Task: estimate the r²SCAN+rVV10 result for orthorhombic La3Sb2O(100) (space group Pnma, No. 62).
Answer: surface energy σ 0.9 J/m2

Q: What does r²SCAN+rVV10, Reuss's bound at 300 K give for orthorhombic Ca5Al2Bi6 (space group Pbam, No. 55)?
A: The KR (300 K, r2SCAN+rVV10) is 36.1 GPa.

Task: estimate the r²SCAN+rVV10, for the best-conducting or the mean polarisation result for tetragonal LiPdSn (space group P4/nmm, No. 129) (wavelength: 633, thickness: 10) (remark: above a zero of ε1 at 4.25 eV that is too damped to count).
Answer: energy ħω_pl of the lowest plasma resonance (highest-conductivity or mean polarisation) 13.54 eV

Task: estimate the r2SCAN result for PbZrO4 (space group P2/c) (temperature: 300, grain: 20).
Answer: κL along c at 300 K (r2SCAN-BTE) 10.24 W/mK

Task: estimate the r2SCAN result for orthorhombic ZrPdGe (space group Pnma, No. 62).
Answer: average volume per atom 17 Å^3/atom

In experiments on SrPd2P2 (I4/mmm), the superconducting temperature is 0.7 K (ThCr2Si2 type).
Q: What does isotropic Eliashberg theory in r²SCAN give for SrPd2P2 (space group I4/mmm)?
A: The Tc (iso. Eliashberg, r2SCAN) is 1.1 K.

Task: estimate the HSE06 result for monoclinic RbAgPS3 (space group C2/m, No. 12).
Answer: theoretical bandgap 2.8 eV

Task: estimate the r2SCAN result for tetragonal Tb5Tl3(211) (space group I4/mcm, No. 140).
Answer: surface energy σ 1.0 J/m2

As measured, InGeTe3 (R-3) has a thermal conductivity of 1.083 W/(m K) (polycrystal, 300 K, less the electrons' part, total conductivity less the Wiedemann-Franz electronic part).
Q: What does r²SCAN+rVV10 give for InGeTe3 (space group R-3) (temperature: 300)?
A: The κL along c at 300 K (r2SCAN-BTE) is 0.72 W/mK.

Task: estimate the r2SCAN result for Li2Ni5Si (space group P4/mmm).
Answer: average volume per atom 11 Å^3/atom

Task: estimate the r2SCAN result for Co3Sn4 (space group C2/m).
Answer: maximum local magnetic moment 1.56 μB, magnetic polarization J 0.00 T, magnitude of the spin polarisation P at the Fermi energy 0.00 % and energy change from FM to the most stable non-FM ordering -17 meV per magnetic atom

Task: estimate the r²SCAN+rVV10 result for orthorhombic PbSc2Te4 (space group Pnma, No. 62).
Answer: average volume per atom 30 Å^3/atom

Task: estimate the r2SCAN result for the (0001) surface of Sr5Ta4O15 (space group P-3c1).
Answer: valence band maximum below the vacuum level 5.4 eV

When Bi2Te2Se (R-3m) is measured, the band gap is 0.3 eV.
Q: What does HSE06 give for tetradymite-type Bi2Te2Se (space group R-3m)?
A: The theoretical lowest direct bandgap is 0.71 eV.

Task: estimate the r2SCAN result for Ti3InO (space group Cmcm).
Answer: bulk modulus K 141 GPa

Q: What does r2SCAN give for Nd3BiO4Cl4 (space group Pmm2)?
A: The phonon thermal conductivity κph in the direction where it is highest, from the Boltzmann equation with r2SCAN at 300 K is 5.93 W/mK.

Task: estimate the HSE06 with spin-orbit coupling where it matters, averaged at 300 K, over all directions result for monoclinic CdSiAsP (space group Cc, No. 9) (carriers: holes).
Answer: average hole effective mass (HSE06) 0.329 m_e

Q: What does r²SCAN+D4 give for tetragonal Nb2Te (space group P4/nmm, No. 129)?
A: The bulk modulus K is 66 GPa.

Task: estimate the r2SCAN result for orthorhombic ThMnCo4(110) (space group Cmmm, No. 65).
Answer: surface energy σ 1.8 J/m2

Q: What does r²SCAN+U give for tetragonal Cu2CdO4 (space group I41/amd, No. 141)?
A: The theoretical lowest direct bandgap is 1.36 eV.

Task: estimate the r²SCAN+rVV10 result for tetragonal SrO2 (space group I4/mmm, No. 139).
Answer: modulus of rigidity (G) 52 GPa and Young's modulus of elasticity 130 GPa

Q: What does r²SCAN+rVV10 give for rhombohedral Ta8Ir(10-10) (space group R-3, No. 148)?
A: The surface energy σ is 3.0 J/m2.

Q: What does r2SCAN give for monoclinic YSc3O6 (space group P21/m, No. 11)?
A: The theoretical Kane energy EP of the lowest direct interband transition is 0.00 eV.

Task: estimate the r²SCAN+rVV10 result for orthorhombic CaBi2Ta2O9.
Answer: magnetic moment per atom 0.0 μ_B/atom

Task: estimate the PBEsol result for orthorhombic CoPd5 (space group Cmmm, No. 65).
Answer: mean spin polarisation of the phonon-limited current 75 %, maximum spin polarization of the phonon-limited current over all directions 81 %, magnitude of the average transport spin polarization (electron–phonon scattering only) 75 % and ρel-ph (T = 300 K, lowest-resistivity direction) 4.42 micro-ohm cm

Task: estimate the r2SCAN result for orthorhombic LiMgIn(010) (space group Cmcm, No. 63).
Answer: surface energy σ 0.5 J/m2

Task: estimate the r2SCAN result for thiospinel CuRh2S4.
Answer: r2SCAN Fermi-surface spread of the superconducting gap Δk, including any spin-orbit correction 28 %, intrinsic London penetration depth from r²SCAN, with any correction for spin-orbit coupling 133 nm, intrinsic coherence length ξ0 (r²SCAN, SOC-corrected where applicable) 48 nm, electron–phonon coupling constant times mean square phonon energy (r2SCAN, including any spin–orbit correction) 324 meV² and logarithmic average phonon frequency ω_log in r2SCAN, including any spin-orbit correction 16.0 meV

Task: estimate the r²SCAN+rVV10 result for orthorhombic Y4InTe3 (space group Cmmm, No. 65).
Answer: spectral bandwidth of optical hyperbolicity 0.00 eV, chroma √(a*² + b*²) 6, L* 65, red–green coordinate a* 1, b* 6 and lowest of the three principal plasma energies 3.27 eV

Task: estimate the rev-vdW-DF2 result for monoclinic GeSbTe (space group C2/m, No. 12).
Answer: magnetic moment per atom 0.0 μ_B/atom

Task: estimate the r²SCAN+rVV10 result for monoclinic Tl2Cu2ZrTe4 (space group C2/m, No. 12).
Answer: crystallographic density Dx 7.67 g/cm3, signed distance to the hull of all other phases (positive above) 13 meV per atom and E_coh 3.73 eV per atom

Task: estimate the r²SCAN+rVV10 result for the (112) surface of D022 NbAl3 (space group I4/mmm).
Answer: E_vac − EF 4.4 eV

Q: What does PBEsol, from the optical spectrum give for tetragonal BaOsSi (space group P4/nmm, No. 129) (wavelength: 633, thickness: 10)?
A: The conduction-electron plasma energy is 2.33 eV.